Formula, Symmetry, System, expt., Functional, Remark, Magnetization M [μB per atom]
cubic Ni(001) slab, "Fm-3m, no. 225", d_slab = 10.5 Å, -, PBE, -, 0.68
trigonal Zr3Mn8Al, "P3m1, no. 156", -, -, PBEsol, "doubtful: differences from other cells or methods may come from unequal k-meshes, smearings or other settings", 0.07
L10 NiPt(110) slab, -, d_slab = 3.8 Å, -, LDA, -, 0.61
VO2, -, "(100)-oriented slab, thickness of about 9 Å, with substitution of the outermost O by Se", -, PBE+U, -, 0.42
orthorhombic Co3Cu2, "Immm, no. 71", -, -, vdW-DF-cx, -, 0.95
orthorhombic FeCo(010) slab, "Cmmm, no. 65", d_slab = 16.2 Å, -, PBE, -, 2.21
monoclinic Fe4Ni, "C2/m, no. 12", -, Fe0.8Ni0.2 (alloy): saturation moment per atom = 2.22 μB, PBE, -, 2.10
B20 MnSi, -, -, "saturation moment per atom = 0.2 μB (B20, spontaneous moment per Mn; helimagnetic in zero field)", PBE, -, 0.46
NaCoOTe, R3m, "(11-20) surface, 6.5 Å film", -, PBEsol, "doubtful: the cells may differ in a second way, such as a distortion that only some of them made, so their differences needn't come from the stated change", 0.25
hexagonal CaEu, "P-6m2, no. 187", -, -, PBE, -, 3.76
cubic NiCoAl, "F-43m, no. 216", -, -, PBE, -, 0.37
monoclinic CsCrP2Te7, "C2, no. 5", -, -, LDA, -, 0.27
NbMn2Al, Fm-3m, "(110) surface, 6.4 Å film", -, PBE, -, 0.94
rhombohedral CoAl(10-10) slab, "R-3m, no. 166", d_slab = 3.9 Å, -, revPBE, -, 0.44
1T-VTe2, -, "two-dimensional structure, N = 2 layers", -, PBE, -, 0.22
ordered CrBr2.5Cl0.5, -, two-dimensional structure, -, PW91, -, 0.75
TiVO4, Cmmm, "(100) surface, 9.7 Å film", -, PBE, -, 0.17
monoclinic CoCrSi2(001) slab, "P21, no. 4", d_slab = 9.0 Å, -, PBEsol, -, 0.43
orthorhombic TiCrTa2O8, "Imm2, no. 44", -, -, r²SCAN+rVV10, -, 0.33
orthorhombic NbMnP(010) slab, "Pnma, no. 62", d_slab = 5.4 Å, -, r2SCAN, -, 0.97
cubic HfCoSi(110) slab, "F-43m, no. 216", d_slab = 10.2 Å, -, PBE, -, 0.00
Fe, -, "(111)-oriented slab, thickness of about 7 Å, with substitution of the outermost Fe by Ni", -, LDA (VWN), -, 2.04
rhombohedral RhCo(10-11) slab, "R-3m, no. 166", d_slab = 6.7 Å, -, PBEsol, -, 0.96
C14 ZrMn2, P63/mmc, -, -, PBEsol, -, 0.32
tetragonal TiNbO4(100) slab, "P-421m, no. 113", d_slab = 4.8 Å, -, r2SCAN, -, 0.17
MnAlGe, -, "(100)-oriented slab, thickness of about 8 Å, with substitution of the outermost Mn by Fe", -, RPBE, -, 0.74
orthorhombic Ti2CrN3(001) slab, "Immm, no. 71", d_slab = 8.8 Å, -, r2SCAN, -, 0.41
monoclinic PdNi(100) slab, "C2/m, no. 12", d_slab = 8.5 Å, -, LDA, -, 0.54
alpha-Gd, -, -, saturation moment per atom = 7.55 μB (literature value for single crystal), RPBE, -, 7.81
Bi2LaFeO6, R3, -, -, r2SCAN, -, 0.50
TiAu2, -, "(001)-oriented slab, thickness of about 13 Å, with substitution of the outermost Au by Hg", -, WC, doubtful, 0.17
orthorhombic Fe2PdPt5, "Fmmm, no. 69", -, -, r2SCAN, -, 1.04